Computed values

## Zn3Ni2Pd in P4/mmm
HSE06 hybrid DFT results
V/N: 13 A^3/atom

## silver aluminum selenide (AgAlSe2) in P42/m
GGA-PBEsol results
V/N: 28 A^3/atom
measured: AgAlSe2 (I-42d): volume = 23.83 Å³/atom (diffraction)

## Cs2TeBr4I2 in I4/mmm
r2SCAN meta-GGA results
V/N: 41 A^3/atom

## ordered Rb1.5K0.5O in P-4m2
WC results
V/N: 24 A^3/atom

## B2 RuV in Pm-3m, (111)-plane biaxial strain: -2%
r2SCAN meta-GGA results
V/N: 13 A^3/atom
measured: unstrained RuV (Pm-3m): volume = 13.37 Å³/atom (diffraction)

## Sn2GeSe3 in P3m1, (11-20)-plane biaxial strain: +1.6%
MACE-MPA-0 (machine-learned potential) results
V/N: 26 A^3/atom

## GaPdBa in P-6m2
HSE06 hybrid DFT results
V/N: 28 A^3/atom

## MoTi5N6 in P4/mmm
r2SCAN+SOC results
V/N: 10 A^3/atom

## ordered Sr0.5Ca0.5La2InN in I4/mmm
HISS results
V/N: 27 A^3/atom

## WC-type molybdenum mononitride
r2SCAN meta-GGA results
V/N: 10 A^3/atom
measured: MoN (P63mc): volume = 10.01 Å³/atom (diffraction)

## Ni2LuSi2 in I4/mmm, [100] axis strained uniaxially by +1%
HSE03+SOC results
V/N: 14 A^3/atom

## silicon (Si) in Cmcm
MS-PBEl results
V/N: 15 A^3/atom
measured: Si (Fd-3m): volume = 20.02 Å³/atom (298 K, diffraction)